{"compound": "hexagonal ZnKP", "space_group": "P63/mmc", "method": "DFT-r2SCAN", "volume [Å^3/atom]": 24.1, "lab value": "volume = 24.48 Å³/atom (diffraction)"}
{"compound": "tetragonal Zr2Si", "space_group": "I4/mcm", "method": "DFT-r2SCAN", "ρ [g/cc]": 6.007, "mean nearest-neighbour distance [angstrom]": 2.768, "a [angstrom]": 6.628, "c-axis lattice parameter [angstrom]": 5.299, "mean distance d_avg of the 10 nearest atoms from the Si site [angstrom]": 2.792, "lab value": "density = 6 g/cm³ (C16), a = 6.568 Å (CuAl2 type)"}
{"compound": "rhombohedral Ga6InP7", "space_group": "R3m", "method": "DFT-HSE06", "lowest Γ-point phonon frequency excluding acoustic modes (imaginary reported as negative) [1/cm]": 42.55}
{"compound": "orthorhombic ordered FeSn0.5Ge0.5", "space_group": "Immm", "method": "DFT-r2SCAN", "volume [Å^3/atom]": 13.3}
{"compound": "monoclinic BiYK2SeS3", "space_group": "Pm", "method": "DFT-PBEsol", "remark": "doubtful", "hole eff. mass (directional harmonic avg.) [m_0]": 0.600}
{"compound": "tetragonal ordered BeS0.5Se0.5", "space_group": "I-42d", "method": "DFT (LDA)", "E_form [eV atom⁻¹]": -1.01}
{"compound": "cubic Sn2Ni", "space_group": "Fm-3m", "method": "DFT-PBEsol", "remark": "without LO-TO splitting", "highest optical phonon frequency at Γ [1/cm]": 167}
{"compound": "tetragonal ordered ZrHfSi0.25Ge0.75", "space_group": "I4mm", "method": "DFT-HSE06", "calculated energy band gap [eV]": 0.00}
{"compound": "cubic Sc3MgO", "space_group": "Pm-3m", "system": "+4.5% [110]/[001] shear strain", "method": "DFT-HSE06", "remark": "without LO-TO splitting", "highest optical phonon frequency at Γ [1/cm]": 407}
{"compound": "tetragonal ordered TiPtNiIn0.5Al0.5", "space_group": "P-4m2", "system": "under 9 GPa", "method": "DFT-r2SCAN", "remark": "doubtful: two programs disagree under PBEsol", "maximum distance from Pt to its first-shell neighbors [angstrom]": 2.949}
{"compound": "tetragonal InFeSc", "space_group": "I4mm", "method": "DFT-r2SCAN", "net magnetic moment μ [μ_B/atom]": 0.54}
{"compound": "orthorhombic Al3BP3As", "space_group": "Pmm2", "system": "(001)-plane biaxial strain: -1.5%", "method": "DFT-HSE06", "calculated energy band gap [eV]": 1.25}
{"compound": "wolframite-type VInO4", "system": "under 3 GPa", "method": "PBEsol+DMFT", "maximum PM-phase persistent d-shell moment [μB]": 0.000, "largest instantaneous d-shell magnetic moment [μB]": 1.454}
{"compound": "Sr4P3N", "space_group": "Cm", "method": "DFT-r2SCAN", "average N nearest-neighbor distance [angstrom]": 1.604, "average P nearest-neighbor distance [angstrom]": 2.504}
{"compound": "Al3GaGeAs2Se", "space_group": "Cm", "method": "MACE-MPA-0+D3(BJ) (machine-learned potential)", "E_form [eV atom⁻¹]": -0.32}
{"compound": "tetragonal ordered CdS0.5Se0.5", "space_group": "I41/amd", "system": "under 2 GPa", "method": "DFT-HSE06", "lowest Γ-point phonon frequency excluding acoustic modes (imaginary reported as negative) [1/cm]": 48.71}